compound	space group	case	method	result	experiment
SnCuLi₂	F-43m	-	PET-OMAD-S (machine-learned potential)	G_VRH 29.96 GPa; Young's modulus (Voigt–Reuss–Hill average) 76.22 GPa; second-order elastic constant C11 72.89 GPa; second-order elastic constant C12 47.12 GPa; second-order elastic constant C44 52.11 GPa; Poisson's ratio (Voigt–Reuss–Hill average) 0.272	-
β-cristobalite SiO2	I-42d	+1.5% biaxial strain in the (001) plane	GGA-PBEsol	G_VRH 28.43 GPa; Young's modulus (Voigt–Reuss–Hill average) 59.55 GPa; second-order elastic constant C11 85.36 GPa; second-order elastic constant C12 -42.45 GPa; second-order elastic constant C13 12.10 GPa	unstrained SiO2 (amorphous, fused silica): Young's modulus = 72 GPa (fibre); unstrained SiO2 (amorphous, glass): shear modulus = 31 GPa
rock-salt lead telluride	Fm-3m	-	GGA-PBEsol	G_VRH 27.29 GPa; Young's modulus (Voigt–Reuss–Hill average) 68.08 GPa; second-order elastic constant C11 126.2 GPa; second-order elastic constant C12 4.31 GPa; second-order elastic constant C44 14.86 GPa	shear modulus = 21.1 GPa (300 K, from measured sound speeds, ultrasonic pulse-echo), Young's modulus = 54.1 GPa (300 K, ultrasonic pulse-echo), C11 = 107.2 GPa (302 K, ultrasonic pulse-echo), C12 = 7 GPa (single crystal, 300 K), C44 = 13 GPa (rock salt, 300 K)
Ga₃Li	Pm-3m	-	PET-OMAD-S (machine-learned potential)	G_VRH 16.51 GPa; Young's modulus (Voigt–Reuss–Hill average) 45.68 GPa; second-order elastic constant C11 93.28 GPa; second-order elastic constant C12 50.96 GPa; second-order elastic constant C44 13.98 GPa; Poisson's ratio (Voigt–Reuss–Hill average) 0.383	-